Simulation summary

- Ag₄Cu₃Al (No. 25), (100) biaxial strain, ε = +3%: r²SCAN density of states within about 0.2 eV of the Fermi level 0.314 states/eV per atom, energy relative to the unstrained cell 12.41 meV/atom, mean in-plane stress, positive in tension 4.612 GPa
- ZnScAlSe₄ (No. 160), under 4 GPa pressure: PBEsol lattice constant a 3.813 Å, lattice constant c 36.57 Å, density 4.904 g/cm³, mean distance to the nearest neighbour 2.425 Å, mean distance from the Se site to its first shell of neighbours 2.563 Å
- TaNb₃O₈ (No. 12), under 5 GPa pressure: PBEsol lattice constant a 9.807 Å, lattice constant b 5.723 Å, lattice constant c 4.892 Å, density 7.108 g/cm³, mean distance to the nearest neighbour 1.995 Å
- W₄Se₃Te₅ (No. 6): r2SCAN+D3(BJ) density of states within about 0.4 eV of the Fermi level 0.215 states/eV per atom
- MgGeO₃ ilmenite: r2SCAN+rVV10 elastic constant C33 318.1 GPa, elastic constant C44 94.90 GPa, Poisson's ratio (Hill average) 0.260, longitudinal speed of sound in a polycrystal 8.233 km/s, transverse speed of sound in a polycrystal 4.688 km/s, elastic Debye temperature 729.3 K; vs expt.: longitudinal speed of sound = 7.97 km/s (ilmenite structure, polycrystal), transverse speed of sound = 4.21 km/s (ilmenite structure, polycrystal)
- LaNiSnH₂ (No. 194), [0001] axis strained uniaxially by -3%: PBE lattice constant a 4.472 Å, lattice constant c 8.469 Å, density 7.207 g/cm³, mean distance to the nearest neighbour 2.001 Å, shortest distance from H to its first shell of neighbours 1.596 Å, longest distance from H to its first shell of neighbours 1.596 Å
- ZrMoN2 (R-3m), +0.75% biaxial strain in the (10-10) plane: PET-OMat-S (machine-learned potential) volume 11 Å³/atom
- GaAlTe₂, sheet, biaxial strain ε_∥ = +0.8%: PBEsol (remark: doubtful) ionization energy 5.5 eV
- MnFe₃Co₂Ni₂ (No. 69), (001) biaxial strain, ε = +2%: PET-OMat-S (machine-learned potential) energy relative to the unstrained cell 7.586 meV/atom, mean in-plane stress, positive in tension 5.052 GPa
- MnLa2Se2Te2, sheet: LDA hole mass (harmonic mean over directions) 0.434 m_e, largest spin moment on one atom 4.368 μB
- Hf₃PtS₃Se₅ (No. 156): vdW-DF-C09 volume 23 Å³/atom
- GeSi₅N₈ (No. 6), ε = +2% along [100], all other strain components zero: GFN1-xTB (tight binding) calculated smallest direct gap 3.777 eV
- GaAl₃N₄ (No. 215): CHGNet 0.3.0 (machine-learned potential) (remark: without LO-TO splitting) highest zone-center phonon frequency 646 cm-1
- hcp Pd: RPBE lowest optical phonon at the zone centre (negative if imaginary) 67.98 cm⁻¹
- Al4C2Sn (R3m): PET-OMat-S (machine-learned potential) formation energy 0.1 eV/atom
- 4H-ZnS (P63mc), -2.25% biaxial strain in the (0001) plane: PET-OMat-S (machine-learned potential) lowest optical phonon at the zone centre (negative if imaginary) 56.20 cm⁻¹
- InGaAl₂P₄ (No. 156), (0001) biaxial strain, ε = -1.5%: PET-OMat-S (machine-learned potential) energy relative to the unstrained cell 5.211 meV/atom, mean in-plane stress, positive in tension -2.565 GPa
- K₂NaCl₃ (No. 164), (0001) biaxial strain, ε = +1.2%: PBE energy relative to the unstrained cell 0.453 meV/atom, mean in-plane stress, positive in tension 0.354 GPa
- BiIr₂NbS₈ (No. 31), (001) biaxial strain, ε = +2%: r2SCAN+D3(BJ) volume 21 Å³/atom
- HfGeTe4 (Cmc21): HSE06@PBE calculated band gap 0.6 eV; vs expt.: optical gap = 0.6 eV (assuming an indirect gap, at room temperature, from a Tauc plot of absorption)
- Ca₃TiMn₂O₉ (No. 164): PBE+U formation energy -2.8 eV/atom
- L12 TaIr₃, (001) biaxial strain, ε = +1.5%: SCAN volume 15 Å³/atom; vs expt.: unstrained TaIr3 (Pm-3m): volume = 14.67 Å³/atom (diffraction)
- InSe, sheet, biaxial strain ε_∥ = +1%: LDA lowest optical phonon at the zone centre (negative if imaginary) 68.32 cm⁻¹
- TiAlCu₂ (No. 99), constrained to the TiCoCu₂ lattice: PBEsol resistivity times mean free path, ρλ (in the basal plane) 10.50 10⁻¹⁶ Ω m², resistivity times mean free path, ρλ (along c) 14.82 10⁻¹⁶ Ω m²